Calculated properties

crystal; space group; functional; result; measured
Sr3Cu2Sc2O5S2; No. 139; HSE06; "calculated smallest valence-to-conduction band separation at the same k-point 3.10 eV; calculated electronic band gap Eg with SOC included 3.08 eV"; optical gap 3.1 eV (at an unstated temperature), band gap 3.3 eV (polycrystal, 295 K, diffuse reflectance)
GaSiTe; No. 166; r²SCAN+rVV10; "second-order elastic constant C11 110 GPa; second-order elastic constant C12 28.1 GPa; second-order elastic constant C13 10.7 GPa; second-order elastic constant C33 41.4 GPa; second-order elastic constant C44 14.3 GPa; second-order elastic constant C14 -1.4 GPa"; -
Cd2ZnAsI3; No. 6; r²SCAN+rVV10; "EFG Vzz (Zn) -7.46 ×10²¹ V/m²; asymmetry parameter η of the Zn EFG tensor 0.28; Zn quadrupolar coupling magnitude 22.0 MHz; highest NQR transition frequency for Zn 6.51 MHz; EFG Vzz (As) 2.71 ×10²¹ V/m²; asymmetry parameter η of the As EFG tensor 0.58"; -
C13H7ClN2O2; P-1; r²SCAN+rVV10; "EFG Vzz (Cl) 35.2 ×10²¹ V/m²; asymmetry parameter η of the Cl EFG tensor 0.13; Cl quadrupolar coupling magnitude 69.5 MHz; highest NQR transition frequency for Cl 34.8 MHz"; -
TiMnRhSi; F-43m; r2SCAN; "band gap pressure coefficient -4.4 meV/GPa; calculated volume deformation potential of the band gap aV 1.04 eV; calculated slope of the minimum direct gap vs. ln(V/V0) -1.16 eV; bulk modulus B 240 GPa"; -
TlHgAuS2; No. 13; r²SCAN+rVV10 shifted to the HSE06 gap; "refractive index for 589 nm light polarised parallel to the b-axis 3.27; n (λ = 589 nm, E at 48° to a) 3.47; RI at 589 nm (32° from the c axis) 4.04"; -
KCe2NbO6; No. 12; r²SCAN+U; "n(Nb 4d) per atom summed over filled states 2.6; barycentre of the filled part of the Nb 4d band referenced to the valence band edge Ev -6.10 eV; n(O 2p) per atom summed over filled states 4.8; barycentre of the filled part of the O 2p band referenced to the valence band edge Ev -4.59 eV"; -
Mg3Ag4Ga; R-3m; r2SCAN; "second-order elastic constant C11 135 GPa; second-order elastic constant C12 55.2 GPa; second-order elastic constant C13 40.4 GPa; second-order elastic constant C33 150 GPa; second-order elastic constant C44 22.5 GPa; second-order elastic constant C14 -19.5 GPa"; -
UPdSb2; P4/nmm; r2SCAN; "⟨V_Bader⟩(U) 22.1 Å³; ⟨V_Bader⟩(Pd) 18.7 Å³; ⟨V_Bader⟩(Sb) 27.0 Å³"; -
Mg5Rh4Pd; P4/mmm; r2SCAN; "elastic shear modulus 63.1 GPa; E-modulus 162 GPa; Poisson ratio 0.28; mass per unit volume 7.12 g/cm3; bulk modulus B 123 GPa; universal elastic anisotropy index 0.25"; -
GdB2C2; No. 127; r2SCAN; "n(Gd 5d) per atom summed over filled states 1.8; gadolinium 5d band centre (filled states only, Fermi level at zero) -4.57 eV; n(Gd 4f) per atom summed over filled states 7.1; gadolinium 4f band centre (filled states only, Fermi level at zero) -5.53 eV; n(B 2p) per atom summed over filled states 2.2; n(C 2p) per atom summed over filled states 3.4"; -
C13H14FIN2; No. 2; r²SCAN+rVV10 shifted to the HSE06 gap; "long-wavelength refractive index 1.80; ε∞ 3.23; n at 589 nm 1.85; Δn (long-wavelength limit) 0.379; Δn at 589 nm 0.431; Abbe number 22"; -